How well do first-principles methods describe hexagonal antiperovskite Ba3NBi?

Lattice constant a. Calculations give 7.765 Å with PBE, 7.689 Å with HSE06 and 7.579 Å with PBEsol. Measurements give 7.611 Å (2H, BaNiO3 type).

Lattice constant c. Calculations give 6.652 Å with PBEsol, 6.8 Å with PBE and 6.707 Å with HSE06. In the lab it is 6.679 Å (2H, BaNiO3 type) and 6.681 Å (Guinier powder XRD).